DFT results

crystal; space group; system; method; remark; formation energy per atom [eV per atom]; experiment
SnPb2STe2; P-3m1, no. 164; -; LDA; doubtful: it includes the strain energy of another functional's geometry; -0.4; -
AlIn3Sc2N6; P31m, no. 157; -; HSE06; doubtful: it includes the strain energy of another functional's geometry; -0.8; -
SrBi2HfS5O; P1; -; r2SCAN; -; -1.4; -
InPd3; P63/mmc, no. 194; -; r2SCAN+SOC; -; -0.5; InPd3 (I4/mmm): formation enthalpy -212.6 kJ/mol (powder, 320 K, liquid-tin solution calorimetry)
PdMnS2; R-3m, no. 166; -; HSE06; doubtful: it includes the strain energy of another functional's geometry; -0.5; -
AlNaSi; P4/nmm, no. 129; -; WC; -; -0.1; -
CoPd4Ni3; P3m1; -; HSE06; doubtful: it includes the strain energy of another functional's geometry; 0.0; -
InSiS3; P-31m, no. 162; -; LDA; doubtful: it includes the strain energy of another functional's geometry; -0.7; -
CuBaAs; I41md, no. 109; -; r2SCAN; -; -0.9; -
Cu3YP2; P-3m1, no. 164; -; optPBE-vdW; doubtful: it includes the strain energy of another functional's geometry; -0.6; -
MnK2I5Cl; I4mm, no. 107; -; PBEsol; -; -1.1; -
SnAuAg7; Imm2, no. 44; -; PBEsol+D3(BJ); doubtful: it includes the strain energy of another functional's geometry; 0.0; -
CdCs2GeS3O; P1, no. 1; -; PBEsol+D3(BJ); doubtful: it includes the strain energy of another functional's geometry; -1.2; -
Cu6Pt; R-3m, no. 166; -; optB88-vdW; doubtful: it includes the strain energy of another functional's geometry; 0.0; -
HgCd2Te3; Cc, no. 9; -; r2SCAN; -; -0.4; -
NbLa3O7; Cmcm, no. 63; -; SevenNet-0 (machine-learned potential); -; -3.3; -
Mn2WTa3; P4/mmm, no. 123; -; MACE-MPA-0 (machine-learned potential); -; -0.2; -
Co2YP2; P4/nmm, no. 129; -; HSE06; doubtful: it includes the strain energy of another functional's geometry; -0.9; -
LaGaAl3; I4mm; -; r2SCAN; -; -0.5; -
CrMo8; I4/mmm, no. 139; -; HSE06; -; 0.1; -
Zr3PbO7; P21/m, no. 11; -; r2SCAN; -; -3.3; -
Sc2GeTe; R3m, no. 160; -; HSE06; doubtful: it includes the strain energy of another functional's geometry; -1.1; -
In5NiCo4; P4/mmm, no. 123; -; r2SCAN; doubtful; 0.1; -
Rb2O4ICl; C2/m, no. 12; -; PBEsol; doubtful: two programs disagree under PBEsol; -0.9; -
Al3Ag4; R3m, no. 160; -; PBEsol; -; -0.1; -
Ni7Ge2Si; I4/mmm, no. 139; -; r2SCAN; -; -0.3; -
ZnSnSeTe; P63mc, no. 186; ultrathin sheet, 1 layer thick; r2SCAN; doubtful: it includes the strain energy of another functional's geometry; -0.4; -
V2BaF12; P1, no. 1; -; PET-MAD-S 1.6+D3(BJ) (machine-learned potential); -; -3.3; -
Ti3Pb2O8; C2/m, no. 12; -; MACE-MPA-0 (machine-learned potential); -; -2.6; -
InAu5Cu3; Cm, no. 8; -; r2SCAN; doubtful: it includes the strain energy of another functional's geometry; -0.1; -
CuInTeS; P1; -; r2SCAN; -; -0.5; -
CeNiB4; I4/mmm; -; PET-OMat-S (machine-learned potential); -; -0.6; -